trigonal InGa3Al4Se8 (P3m1) / r2SCAN+D3(BJ) / energy of formation: -0.74 eV/atom
Pb4GeSe3Te2 (R-3m), on the lattice of Pb4SnSe3Te2 / hybrid DFT (HSE06) / calculated band gap: 0.80 eV
monoclinic Ca3RhCu (P21/m), +0.8% biaxial strain in the (100) plane / DFT (r2SCAN) (remark: doubtful) / density of states within about 0.2 eV of the Fermi level: 0.348 states/eV per atom
tetragonal SrMoPO2 (P4/mmm) / DFT (PBEsol) / energy of formation: -1.59 eV/atom
monoclinic CsRbNa2Cd2O4 (C2) / DFT (r2SCAN) / lattice constant a: 7.264 Å / lattice constant b: 10.29 Å / lattice constant c: 6.129 Å / density: 4.945 g/cm³ / mean distance to the nearest neighbour: 2.408 Å / β of the conventional cell: 125.8 °
tetragonal Mg2HfPb (P4/mmm), +2.25% shear strain between [100] and [001] / HISS / density of states within about 0.2 eV of the Fermi level: 0.336 states/eV per atom / mean Fermi velocity: 7.535 10⁵ m/s / energy relative to the unstrained cell: 1.849 meV/atom / shear stress: 1.190 GPa
cubic ordered FeAl1.5Ga0.5 (Fd-3m), on the lattice of Fe2Al3Si / HISS / calculated band gap: 0.00 eV
Ir2CoAl4 (P4/mmm) / DFT (PBEsol) / volume: 14.2 Å³/atom
tetragonal Ag2AlGaSe4 (I-4), +0.8% biaxial strain in the (001) plane / DFT (PBEsol) / mean electron mass: 0.08 m_e
tetragonal Ti5SnSi2 (I4/mcm) / hybrid DFT (HSE06) / calculated band gap: 0.00 eV
MgHg3S2Se2 (R3m) / hybrid DFT (HSE06) / calculated band gap: 0.52 eV
monoclinic XeC2O4F2 (C2/m) / HSE06+D3(BJ) / mean electron mass: 2.26 m_e
trigonal HfSeS (P-3m1) / rev-vdW-DF2 (remark: doubtful: the gap is so narrow that the bands may be inverted) / hole mass (harmonic mean over directions): 0.257 m_e
tetragonal TaRh (P4/nmm) / HSEsol / density of states within about 0.2 eV of the Fermi level: 0.615 states/eV per atom
tetragonal Mn6SiGeC2 (I-42m) / DFT (r2SCAN) / net moment: 1.47 μB/atom
monoclinic C10H8N2 (P21/c), at 3 GPa / DFT (LDA) / calculated band gap: 2.82 eV
monoclinic S (P21/c), at 8 GPa / r2SCAN+D3(BJ) / lattice constant a: 9.010 Å / lattice constant b: 7.291 Å / lattice constant c: 8.190 Å / density: 2.867 g/cm³ / mean distance to the nearest neighbour: 1.998 Å / shortest distance from S to its first shell of neighbours: 1.972 Å; vs experiment: S (P21/c): a = 9.68, b = 7.641, c = 9.409 Å (163 K, X-ray structure analysis, on the paper's own axes); S (monoclinic, P21/c) at ambient pressure: density = 1.98 g/cm³
tetragonal Hf3FeIr2 (P4/mmm), +1.2% biaxial strain in the (001) plane / DFT (LDA) / calculated band gap: 0.00 eV
tetragonal FeCu12In3 (P4/mmm), +1.5% uniaxial strain along [100] / DFT (r2SCAN) / net moment: 0.18 μB/atom
triclinic C8H8O2Te2 (P-1), +0.5% biaxial strain in the (001) plane / HSE06+D3 / longest distance from Te to its first shell of neighbours: 2.123 Å
Mg2Pb3S3Se2 (Imm2), +2% biaxial strain in the (001) plane / hybrid DFT (HSE06) / volume: 24.9 Å³/atom
alpha-AgSbS2 (C2/c), started as C2 / mBJ / calculated band gap: 1.74 eV; vs experiment: band gap = 1.7 eV (miargyrite)
Y2ZnPtO6 (C2/m) / DFT (LDA) (remark: doubtful: it includes the strain energy of another functional's geometry) / energy of formation: -2.54 eV/atom
monoclinic Zn2Cd3SeTe4 (Cm) / hybrid DFT (HSE06) / calculated band gap: 1.64 eV
tetragonal Mg3Ag2P2Te (P4/mmm) / SevenNet-l3i5 (machine-learned potential) / energy of formation: -0.32 eV/atom
Gd2CN2O2 (P-3m1), on the lattice of Ho2CN2O2 / DFT (PBEsol) / mean distance to the nearest neighbour: 1.795 Å / mean distance from the Gd site to its 7 nearest neighbours: 2.358 Å
tetragonal In4AlSb4As (I-4m2) / hybrid DFT (HSE06) / calculated smallest direct gap: 0.514 eV
tetragonal Ca4Bi2O (I4/mmm), +1.5% biaxial strain in the (100) plane / DFT (r2SCAN) / mean electron mass: 0.24 m_e
Ba3MoO6 (C2/m) / DFT (PBEsol) / energy of formation: -2.63 eV/atom
hexagonal ZnTe (P63/mmc) / MACE-MPA-0 (machine-learned potential) / volume: 24.2 Å³/atom; vs experiment: ZnTe (F-43m): volume = 28.22 Å³/atom (diffraction)
trigonal Pb2BO3Br (P321) / DFT (r2SCAN) / hole mass (harmonic mean over directions): 1.105 m_e / shear modulus (Hill average): 15.16 GPa / Young's modulus (Hill average): 39.51 GPa / elastic constant C11: 72.20 GPa / elastic constant C12: 42.30 GPa
GeSiO4 (I41md), -1.5% biaxial strain in the (001) plane / DFT (PBEsol) / volume: 8.4 Å³/atom